DFT results

At the HSE06 level, Mg6RhAg in I4/mmm, No. 139 shows a wavenumber of the lowest-lying optical phonon at the Brillouin zone centre (negative if imaginary) of 79.62 1/cm.
According to r2SCAN+rVV10, Mo2ReSSe5 in Cm, No. 8 (under biaxial strain of -0.8% in the (001) plane) has a DOS within ~0.2 eV of EF of 0.467 states/eV per atom, a ΔE vs. the undeformed cell of 1.331 meV/atom and an average in-plane normal stress (+ tensile, − compressive) of -1.269 GPa.
At the optB88-vdW level, Pt2S2SeTe in P1, No. 1 shows a DOS within ~0.4 eV of EF of 0.261 states/eV per atom.
According to r²SCAN, PtCu2Al in F-43m, No. 216 has a mean atomic volume of 13 A^3/atom.
At the vdW-DF-cx level, Ba2IrZnO6 in Fm-3m, No. 225 (under biaxial strain of +2% in the (001) plane) (remark: not the ground state) shows a DOS within ~0.2 eV of EF of 0.412 states/eV per atom, a spin polarization near the Fermi level of 26.59 % and a largest local spin magnetic moment μ_spin of 1.217 Bohr magnetons.
At the LDA level, MnV2S6 in C2/m, No. 12 shows a DOS within ~0.2 eV of EF of 0.426 states/eV per atom, a spin polarization near the Fermi level of -29.29 % and a largest local spin magnetic moment μ_spin of 1.524 Bohr magnetons.
At the r2SCAN+D3(BJ) level, Cs2Rb2AuBr3 in Cmmm, No. 65 shows a ⟨ε∞⟩ of 2.730 and a mean long-wavelength refractive index of 1.652.
According to PBEsol, NiSn in P63/mmc has a DOS within ~0.4 eV of EF of 0.509 states/eV per atom.
Measurements on unstrained VSe (P63/mmc) find a volume of 16.59 Å³/atom (diffraction). According to PBEsol, VSe in P63/mmc (-2% uniaxial strain along [0001]) (remark: not the ground state) has a mean atomic volume of 17 A^3/atom.
At the r²SCAN level, Na2MgSiS4 in I-42m shows a mean atomic volume of 20 A^3/atom.
According to LDA, MgSc2Ga in P4/mmm, No. 123 has a mean atomic volume of 19 A^3/atom.
At the HSE06 level, BaCu2InS4 in I-42m, No. 121 shows a DOS within ~0.2 eV of EF of 0.358 states/eV per atom.